Computed values

- Tl3TaS4 (I-43m, no. 217): HSEsol enthalpy of formation -0.71 eV/atom
- MnFeGeO4 (Cmc21, no. 36): r2SCAN+U enthalpy of formation -1.84 eV/atom
- KTiVO5 (Pmn21, no. 31): r2SCAN+rVV10 enthalpy of formation -2.80 eV/atom
- Zn3MnSe4 (P-43m, no. 215): r2SCAN+rVV10 enthalpy of formation -0.83 eV/atom
- HgC4F6 (P-1, no. 2): r2SCAN+D4 enthalpy of formation -0.87 eV/atom
- U3Pd2Ga9 (Immm), no spin: r2SCAN enthalpy of formation -0.21 eV/atom
- Yb2Al3Sn3 (Pmmm, no. 47): r2SCAN enthalpy of formation -0.36 eV/atom
- Ga (Cmcm): r2SCAN enthalpy of formation 0.08 eV/atom
- La4Si2Bi (Cc): r2SCAN enthalpy of formation -0.88 eV/atom
- InUNS2 (P4/nmm, no. 129): r2SCAN enthalpy of formation -1.31 eV/atom
- NaPbO(BO3) (Pnma, no. 62): r2SCAN enthalpy of formation -1.79 eV/atom
- La2Hf2Ta2N5 (P-3m1, no. 164): r2SCAN enthalpy of formation -1.47 eV/atom
- SiAs2 (P-3): r2SCAN+rVV10 enthalpy of formation 0.01 eV/atom [observed: SiAs2 (Pbam): formation enthalpy = -11.1 kJ/mol (298 K, direct synthesis drop calorimetry)]
- CeMoC2 (Pnma, no. 62): r2SCAN enthalpy of formation -0.34 eV/atom
- 1T-Nb2CS2: r2SCAN+rVV10 enthalpy of formation -1.00 eV/atom
- Nb5VSi2 (I4/mcm, no. 140), no spin: r2SCAN enthalpy of formation -0.37 eV/atom
- NiB (Pnma): r2SCAN enthalpy of formation -0.24 eV/atom [observed: NiB (Cmcm): formation enthalpy = -46 kJ/mol (quoted from thermochemical reference data)]
- LiNd2OsO6 (P21/c): r2SCAN enthalpy of formation -2.67 eV/atom
- CrMoCl6 (P-31m, no. 162): PBE enthalpy of formation -1.05 eV/atom
- FeNbO4 (ferric niobate) (I41md, no. 109): r2SCAN+U enthalpy of formation -2.44 eV/atom
- KTaS3 (P63mc, no. 186): HSEsol enthalpy of formation -1.21 eV/atom
- Tl2CdSnTe4 (I-42m, no. 121): r2SCAN enthalpy of formation -0.40 eV/atom
- Y2NiIr6 (R-3m, no. 166): r2SCAN enthalpy of formation -0.59 eV/atom
- U4CrSi3 (I4/mcm): r2SCAN enthalpy of formation -0.32 eV/atom
- Rb2AgMnF6 (I4/mmm, no. 139): r2SCAN+U enthalpy of formation -2.64 eV/atom
- Cs2SrThO4 (P2/m, no. 10): r2SCAN enthalpy of formation -2.77 eV/atom
- UMn2P2 (Pnma, no. 62): r2SCAN enthalpy of formation -0.81 eV/atom
- Cs2NaLaI6 (P21/c, no. 14): PBE enthalpy of formation -1.53 eV/atom
- CsMg4P3 (P4/mmm, no. 123): HSEsol enthalpy of formation -0.75 eV/atom
- LiMnSb (P4/nmm, no. 129): r2SCAN enthalpy of formation -0.50 eV/atom
- natisite-type Li2TiGeO5: r2SCAN+rVV10 enthalpy of formation -2.57 eV/atom
- Mn7Br13 (P3, no. 143): r2SCAN+U+rVV10 enthalpy of formation -1.12 eV/atom